rhombohedral Ge3Si [R3m] ((11-20) plane strained biaxially by +2.4%, remaining dimensions unchanged) was studied in DFT (PBEsol) (remark: without LO-TO splitting), where its highest-frequency Γ mode without LO–TO splitting equals 374 cm⁻¹.

Within GLLB-SC, rhombohedral B2CS [R3m] ((11-20)-plane biaxial strain: -1.2%) is found to have a theoretical direct band gap of 3.599 eV.

Within DFT (PBE), cubic antimony (Sb) [Pm-3m] (under 0.5 GPa) is found to have an a of 3.102 angstrom, a crystal density of 6.772 g/cm³, a mean NN distance of 3.102 angstrom, a shortest Sb–neighbor distance in the first coordination shell of 3.102 angstrom, a longest Sb bond length in the first coordination shell of 3.102 angstrom and a ΔV/V of -0.920 %. In the lab, Sb (Pm-3m) at ambient pressure shows a = 3.16 Å (diffraction). In the lab, Sb (alpha (grey), rhombohedral, R-3m) at ambient pressure shows a density of 6.68 g/cm³ (298 K).

monoclinic HfPtS4 [P2/m] (+3% axial strain in the [100] direction) was studied in PBE+D3(BJ) (remark: doubtful: the k-points may have missed a band edge, or a crossing of bands), where its average electron effective mass equals 0.43 m_e.

trigonal MnFe2 [P-3m1] ((0001)-plane biaxial strain: -1.5%) was studied in MEAM (force field), where its ΔE vs. the undeformed cell equals 5.058 meV per atom and its mean in-plane stress σ∥ (positive = tensile) equals -4.629 GPa.

cubic thorium dodecaboride (ThB12) [Fm-3m] (under 10 GPa) was studied in DFT (PBEsol), where its atomic volume equals 8 Å³ per atom.

InBAsP [Pmn21] was studied in DFT (PBEsol), where its longest In bond length in the first coordination shell equals 2.622 angstrom.

Within DFT (PBE), hexagonal CoCuSn [P63/mmc] is found to have a formation enthalpy of 0.2 eV atom⁻¹.

cubic Eu3Zn3Sb4 [I-43d] was studied in PBE+U, where its a equals 10.19 angstrom.

Within HSE03, monoclinic VCuI2F [C2/m] (under 1.5 GPa) is found to have a net magnetic moment μ of 0.0 μB/atom.

β-silicon carbide (-1.5% axial strain in the [001] direction) was studied in DFT (PBE), where its atomic volume equals 10 Å³ per atom. Measurements on unstrained SiC (F-43m) find a volume of 10.35 Å³/atom (diffraction).

Within MACE-MPA-0 (machine-learned potential), Ge7C [Amm2] (remark: without LO-TO splitting) is found to have a highest-frequency Γ mode without LO–TO splitting of 444 cm⁻¹.

cubic potassium antimonide [Fm-3m] (under 1 GPa) was studied in DFT (r2SCAN), where its minimum optical phonon frequency ω_min at the Γ point (imaginary modes negative) equals 71.92 cm⁻¹.

LiPbSn [P63/mmc] was studied in DFT (LDA), where its elastic tensor component C11 equals 53.10 GPa, its elastic tensor component C12 equals 71.05 GPa, its elastic tensor component C13 equals 9.25 GPa, its elastic tensor component C33 equals 90.43 GPa and its elastic tensor component C44 equals 3.90 GPa.

Within PBE+D3(BJ), trigonal WTiS2Se2 [P3m1] (remark: doubtful) is found to have a density of electronic states g(E) within roughly 0.2 eV on either side of the Fermi level of 0.214 states/eV per atom.

Within DFT (PBEsol), trigonal Hf3SnS8 [P-3m1] ((0001)-plane biaxial strain: +2%) is found to have a theoretical direct band gap of 1.699 eV.

Within DFT (PBEsol), cubic rubidium hexafluoromanganate(IV) is found to have a theoretical E_gap of 2.5 eV.

Within AM05, rhombohedral TiNb4C2N3 [R-3m] (under 5 GPa) is found to have a density of electronic states g(E) within roughly 0.2 eV on either side of the Fermi level of 0.391 states/eV per atom.

ZrTi5N4O6 [Cm] (+0.5% biaxial strain in the (001) plane) was studied in DFT (PBE), where its average electron effective mass equals 1.29 m_e.

PbGe2Se3 [Immm] was studied in MACE-MPA-0 (machine-learned potential), where its minimum optical phonon frequency ω_min at the Γ point (imaginary modes negative) equals -90.45 cm⁻¹.

tetragonal hafnium germanate (HfGeO4) [P-4m2] (under 3 GPa) was studied in DFT (LDA) (remark: doubtful), where its direction-averaged hole mass mh (harmonic mean) equals 1.492 m_e.

Within DFT (PBEsol), cubic MnRhNiSn [F-43m] is found to have a density of electronic states g(E) within roughly 0.2 eV on either side of the Fermi level of 0.737 states/eV per atom, a ⟨vF⟩ of 4.068 10⁵ m/s, an electron spin polarization in an energy window around EF of -31.37 % and a largest single-site spin moment (m_max) of 3.585 μ_B.

Within DFT (PBEsol), monoclinic Sc4GaAl3N8 [Pm] (+1% axial strain in the [100] direction) is found to have an a of 6.127 angstrom, a cell parameter along the b axis of 3.051 angstrom, a unit-cell edge length c of 9.122 angstrom, a crystal density of 4.567 g/cm³, a mean NN distance of 2.077 angstrom and a shortest Al–neighbor distance in the first coordination shell of 1.981 angstrom.

Within HSE06@PBE, tetragonal HfZr3Se8 [P-4m2] (remark: doubtful: the step to a band edge, which was taken from another method's bands, may not hold here) is found to have a theoretical E_gap of 1.1 eV.